Computed values

Task: estimate the DFT-PBE result for alpha-MnTe (remark: not the ground state; doubtful).
Answer: density of states within about 0.2 eV of the Fermi energy 0.661 states/eV per atom and mean magnitude of the group velocity on the Fermi surface 4.313 10⁵ m/s

Q: What does DFT-PBEsol give for tetragonal HfTaC2 [P4/mmm, #123]?
A: The density of states within about 0.2 eV of the Fermi energy is 0.269 states/eV per atom, the mean magnitude of the group velocity on the Fermi surface is 7.994 10⁵ m/s, the orientationally averaged unscreened plasma frequency is 6.558 eV, the in-plane Drude plasma frequency is 6.409 eV, the unscreened plasma frequency along c is 6.845 eV and the directionally averaged resistivity–mean free path product is 9.729 10⁻¹⁶ Ω m².

Q: What does AM05 give for rhombohedral MgAl [R-3m, #166]?
A: The density of states within about 0.2 eV of the Fermi energy is 0.403 states/eV per atom and the mean magnitude of the group velocity on the Fermi surface is 11.94 10⁵ m/s.

Task: estimate the DFT (LDA) result for Si2CGe [R3m] (+0.5% biaxial strain in the (0001) plane).
Answer: density of states within about 0.2 eV of the Fermi energy 0.188 states/eV per atom

Task: estimate the DFT-PBEsol result for TiWNi3Al3 [R3m] (+1.2% shear strain between [11-20] and [0001]).
Answer: density of states within about 0.2 eV of the Fermi energy 0.469 states/eV per atom, E_strain 0.294 meV/atom and shear stress 0.601 GPa

Task: estimate the DFT-PBE result for tetragonal TiGe [P4/nmm, #129].
Answer: density of states within about 0.2 eV of the Fermi energy 0.641 states/eV per atom

Q: What does BLYP give for tetragonal Fe3Co3Mg2C2 [P4mm, #99] (uniaxial strain ε = +1% along [110])?
A: The density of states within about 0.2 eV of the Fermi energy is 0.684 states/eV per atom, the spin polarisation near the Fermi level is -70.37 % and the largest on-site spin moment is 1.371 Bohr magnetons.

Task: estimate the LAK result for cubic PtSb [F-43m, #216].
Answer: density of states within about 0.2 eV of the Fermi energy 0.701 states/eV per atom, mean magnitude of the group velocity on the Fermi surface 7.944 10⁵ m/s and relative total energy (P63/mmc phase taken as zero) 45.51 meV/atom

Task: estimate the DFT-PBEsol result for B2 CoGa.
Answer: density of states within about 0.2 eV of the Fermi energy 0.596 states/eV per atom and mean magnitude of the group velocity on the Fermi surface 2.655 10⁵ m/s

Task: estimate the DFT-r2SCAN result for LaMnSi2 [Cmcm] (+2% biaxial strain in the (010) plane).
Answer: density of states within about 0.2 eV of the Fermi energy 0.551 states/eV per atom, spin polarisation near the Fermi level -13.15 % and largest on-site spin moment 3.053 Bohr magnetons
As measured, unstrained LaMnSi2 (Cmcm) has an ordered moment of 2.07 μB (for Mn, 2 K, neutron powder diffraction).

Task: estimate the DFT-r2SCAN result for monoclinic HfTiGe2Si2 [C2, #5] (uniaxial strain ε = -0.8% along [001]).
Answer: density of states within about 0.2 eV of the Fermi energy 0.319 states/eV per atom, E_strain 1.036 meV/atom and uniaxial stress σ (positive in tension) -2.451 GPa

Task: estimate the DFT-PBEsol result for tetragonal Co2NiAl [I4/mmm, #139] (sheared by +2.25% between the [100] and [001] axes).
Answer: density of states within about 0.2 eV of the Fermi energy 1.163 states/eV per atom, mean magnitude of the group velocity on the Fermi surface 2.278 10⁵ m/s, spin polarisation near the Fermi level -63.86 %, largest on-site spin moment 1.175 Bohr magnetons, E_strain 2.385 meV/atom and shear stress 3.092 GPa

Q: What does DFT-PBEsol give for PtPdGeSi [Pmc21] (on the lattice of PtNiGeSi)?
A: The density of states within about 0.2 eV of the Fermi energy is 0.248 states/eV per atom.

Q: What does DFT-PBE give for orthorhombic Ag2Cu2Al [Immm, #71] ((100) in-plane biaxial strain of +1.2%)?
A: The density of states within about 0.2 eV of the Fermi energy is 0.279 states/eV per atom, the E_strain is 1.682 meV/atom and the average in-plane stress (σxx + σyy)/2 (tensile > 0) is 1.557 GPa.

Task: estimate the DFT-PBEsol result for Sc3V3Tl2C2 [P-4m2].
Answer: density of states within about 0.2 eV of the Fermi energy 0.588 states/eV per atom, spin polarisation near the Fermi level -10.05 % and largest on-site spin moment 0.946 Bohr magnetons

Q: What does rVV10 give for trigonal ReWS2Se2 [P3m1, #156] (under 1.5 GPa pressure)?
A: The density of states within about 0.2 eV of the Fermi energy is 0.453 states/eV per atom.

Q: What does DFT-PBEsol give for Ge7C [P-43m] (-1.5% biaxial strain in the (001) plane)?
A: The density of states within about 0.2 eV of the Fermi energy is 0.097 states/eV per atom, the E_strain is 4.266 meV/atom and the average in-plane stress (σxx + σyy)/2 (tensile > 0) is -2.292 GPa.

Task: estimate the DFT-PBE result for half-Heusler MgCuBi.
Answer: density of states within about 0.2 eV of the Fermi energy 0.196 states/eV per atom and mean magnitude of the group velocity on the Fermi surface 8.281 10⁵ m/s

Q: What does rSCAN give for cubic LiLu2Pt [Fm-3m, #225]?
A: The density of states within about 0.2 eV of the Fermi energy is 0.685 states/eV per atom and the mean magnitude of the group velocity on the Fermi surface is 3.320 10⁵ m/s.

Q: What does DFT (LDA) give for CoCu3Al3 [R3m]?
A: The density of states within about 0.2 eV of the Fermi energy is 0.520 states/eV per atom, the spin polarisation near the Fermi level is -6.86 % and the largest on-site spin moment is 0.427 Bohr magnetons.

Task: estimate the RPBE result for orthorhombic SnSi [Pmma, #51].
Answer: density of states within about 0.2 eV of the Fermi energy 0.118 states/eV per atom

Q: What does DFT-PBE give for Ta3MoO6 [R3]?
A: The density of states within about 0.2 eV of the Fermi energy is 0.535 states/eV per atom.

Q: What does DFT-PBEsol give for rhombohedral Mo2NbW2C5 [R-3m, #166] (under 10 GPa pressure)?
A: The density of states within about 0.2 eV of the Fermi energy is 0.508 states/eV per atom.

Q: What does DFT (LDA) give for α-Ti [P63/mmc, #194]?
A: The density of states within about 0.2 eV of the Fermi energy is 1.105 states/eV per atom and the mean magnitude of the group velocity on the Fermi surface is 2.671 10⁵ m/s.